{"formula": "ZrSn2S6", "sg": "R-3", "xc": "HSE06+D3(BJ)", "lowest q = 0 optical phonon frequency ν_opt (minus sign if imaginary) [1/cm]": 10.70}
{"formula": "InGa4AlP6", "sg": "P3m1", "xc": "r2SCAN", "ρ [g/cc]": 3.962, "mean NN distance [Å]": 2.380, "a-axis lattice constant [Å]": 3.897, "unit-cell edge length c [Å]": 19.33, "average nearest-neighbor distance at the 4-coordinate P site [Å]": 2.398}
{"formula": "LaYNi4In2", "sg": "P-6m2", "xc": "PET-OMat-S (machine-learned potential)", "heat of formation [eV/atom]": -0.39}
{"formula": "Nb5Ag", "sg": "Cmmm", "case": "on the lattice of Nb5Cu", "xc": "MACE-MPA-0 (machine-learned potential)", "remark": "without LO-TO splitting", "highest optical phonon frequency at Γ [1/cm]": 226}
{"formula": "MgCd2S3", "sg": "P3m1", "case": "+1.2% biaxial strain in the (0001) plane", "xc": "PBEsol", "electron effective mass [m_e]": 0.16}
{"formula": "PdIn2", "sg": "I4/mcm", "xc": "SevenNet-l3i5 (machine-learned potential)", "volume per atom [Å³/atom]": 21.0}
{"formula": "RuPt3", "sg": "Pmmm", "xc": "PET-MAD-S 1.6 (machine-learned potential)", "volume per atom [Å³/atom]": 14.8}
{"formula": "orthorhombic perovskite LaGaO3", "case": "shear strain of +3% between the [001] and [010] directions", "xc": "HSE06", "remark": "without LO-TO splitting", "highest optical phonon frequency at Γ [1/cm]": 710}
{"formula": "ordered In0.5Al0.5N", "sg": "P-4m2", "case": "under 3 GPa", "xc": "GW (G₀W₀@PBE)", "calculated electronic band gap [eV]": 2.20, "experiment": "In0.5Al0.5N (alloy, wurtzite, P63mc): optical gap 2.56 eV (film, sputtered on sapphire, degenerate n-type 10^20-10^21 cm-3, Burstein-Moss shifted)"}
{"formula": "WTe2", "sg": "P-6m2", "xc": "vdW-DF-cx", "remark": "doubtful: it includes the strain energy of another functional's geometry", "heat of formation [eV/atom]": -0.05, "experiment": "WTe2 (Pmn21): formation enthalpy -0.131 eV/atom (single crystal, 298.15 K, fluorine combustion calorimetry)"}
{"formula": "Sr4As2BrI", "sg": "R-3m", "xc": "HISS", "remark": "without LO-TO splitting", "highest optical phonon frequency at Γ [1/cm]": 191}
{"formula": "RuRh2Ga3", "sg": "P4/mmm", "xc": "rSCAN", "volume per atom [Å³/atom]": 13.5}
{"formula": "LaHf2Al4", "sg": "I4/mmm", "case": "fixed LaNb2Al4 cell", "xc": "r2SCAN", "average DOS within approximately ±0.2 eV of the Fermi level [states/eV per atom]": 0.840}
{"formula": "NaYSSe", "sg": "R3m", "xc": "LMBJ", "reciprocal of the direction-averaged inverse hole effective mass [m_e]": 0.752}
{"formula": "FeCo2AlC", "sg": "P4/mmm", "case": "(100) biaxial strain, ε = -1%", "xc": "WC", "average DOS within approximately ±0.2 eV of the Fermi level [states/eV per atom]": 0.733, "spin polarization near the Fermi level [%]": -36.24, "max. atomic spin moment m_s [Bohr magnetons]": 0.515}
{"formula": "MgCuP", "sg": "P4/nmm", "xc": "PET-OMAD-S (machine-learned potential)", "volume per atom [Å³/atom]": 14.8}
{"formula": "ordered HfS0.5Se0.5Te", "sg": "Imm2", "xc": "LDA", "average DOS within approximately ±0.2 eV of the Fermi level [states/eV per atom]": 0.211}
{"formula": "TaRu3Al2", "sg": "Cmmm", "xc": "BEEF-vdW", "volume per atom [Å³/atom]": 14.5}
{"formula": "NaRb2TlF6", "sg": "R-3", "xc": "r2SCAN", "static dielectric constant": 8.6}
{"formula": "LaHfSbO6", "sg": "P312", "xc": "PBEsol", "lowest q = 0 optical phonon frequency ν_opt (minus sign if imaginary) [1/cm]": 92.15, "⟨ε_∞⟩": 4.186, "n_∞ (orientational average)": 2.046, "Δn (n_e − n_o)": -0.143}
{"formula": "MgY2Al", "sg": "Immm", "xc": "LDA", "average DOS within approximately ±0.4 eV of the Fermi level [states/eV per atom]": 0.621}
{"formula": "FeP2", "sg": "I4/mcm", "xc": "LDA", "heat of formation [eV/atom]": -0.27, "experiment": "FeP2 (Pnnm): formation enthalpy -46 kcal/mol, or -0.665 eV/atom (298 K)"}
{"formula": "Cd2PtAg", "sg": "P4/mmm", "case": "on the lattice of Mg2PtAg", "xc": "r2SCAN", "remark": "doubtful", "average Fermi velocity [10⁵ m/s]": 8.216}
{"formula": "HfTi2Ag3", "sg": "P4/mmm", "xc": "LDA", "average DOS within approximately ±0.2 eV of the Fermi level [states/eV per atom]": 1.223}
{"formula": "ordered In0.8Al0.2Sb0.2P0.8", "sg": "Imm2", "xc": "PET-OMAD-S (machine-learned potential)", "isotropic shear modulus μ (Hill approximation) [GPa]": 29.52, "Young's modulus (Voigt–Reuss–Hill average) [GPa]": 76.41, "Γ-point frequency of the computational cell's topmost phonon branch [1/cm]": 410.7, "enthalpy of mixing ΔH_mix from the Imm2 end members In4AlSb5 and In4AlP5 [meV/atom]": 25.17, "ν_VRH": 0.294, "Vickers hardness H_V from an empirical formula [GPa]": 4.457}
{"formula": "CaTaN2", "sg": "R-3m", "xc": "HSE06", "calculated electronic band gap [eV]": 0.00}
{"formula": "PdF4", "sg": "Fdd2", "xc": "MS-B86bl", "remark": "doubtful: it relaxed to a cell whose proportions differ from the given one's by over 8%", "calculated E_g^dir [eV]": 1.302}
{"formula": "stannite Cu2HgGeS4", "sg": "I-42m", "case": "uniaxial strain ∥ [110]: -1.5%", "xc": "PBE0", "volume per atom [Å³/atom]": 20.0, "experiment": "unstrained Cu2HgGeS4 (I-42m): volume 19.84 Å³/atom (diffraction)"}
{"formula": "HfTiO", "sg": "P3m1", "xc": "r²SCAN+rVV10", "average DOS within approximately ±0.2 eV of the Fermi level [states/eV per atom]": 0.272, "average Fermi velocity [10⁵ m/s]": 5.324}
{"formula": "AgCu2SbTe4", "sg": "I-42m", "case": "under 6 GPa", "xc": "PBEsol", "lowest q = 0 optical phonon frequency ν_opt (minus sign if imaginary) [1/cm]": 14.45}
{"formula": "ScRhPt2", "sg": "P4/mmm", "case": "uniaxial strain ∥ [100]: +1%", "xc": "HSE06", "remark": "without LO-TO splitting", "highest optical phonon frequency at Γ [1/cm]": 244}
{"formula": "TiPdCuAu", "sg": "I-4m2", "xc": "PBEsol", "K_0 [GPa]": 182}